First-principles data

GeSbBr8 in P-1; r²SCAN+rVV10; volume: 34.1 A^3/atom
orthorhombic LaIn₃O₆ in Pmc2₁; r2SCAN; volume: 13.3 A^3/atom
InGa3Sb4 in Pmn21; r²SCAN+rVV10; volume: 29.9 A^3/atom
monoclinic AuIrO₄ in P2₁/c; r2SCAN; volume: 11.0 A^3/atom
orthorhombic Cu₂Mg₂O₃ in P222; r2SCAN; volume: 10.9 A^3/atom
GaV4O10 in C2/m; r2SCAN; volume: 12.9 A^3/atom
La4Sb3As in Pm-3m; r²SCAN+rVV10; volume: 33.5 A^3/atom
SiAs4O12 in P21/c; r2SCAN; volume: 10.0 A^3/atom
A15 Ta₃Ge, without spin polarization; r2SCAN; volume: 17.1 A^3/atom
α-lithium aluminium hydride; r2SCAN; volume: 11.2 A^3/atom; vs measured: volume = 11.47 Å³/atom (diffraction)
K3Mg3Mn2Zn7P9 in P3m1; r2SCAN; volume: 20.7 A^3/atom
monoclinic TiPd₃Si₃ in P2₁/m, without spin polarization; r2SCAN; volume: 14.9 A^3/atom